DFT (PBEsol) run on YbH2 [Pnma], +2% uniaxial strain along [100] finished: volume per atom = 10.8 A^3/atom [measured: unstrained YbH2 (Pnma): volume = 11.78 Å³/atom (diffraction)]
DFT (PBE) run on La3V3Tl2C2 [P-4m2], on the lattice of Sc3V3Tl2C2 (remark: doubtful) finished: mean nearest-neighbour distance = 2.253 Å, average La-site bond length (2 nearest neighbors) = 2.297 Å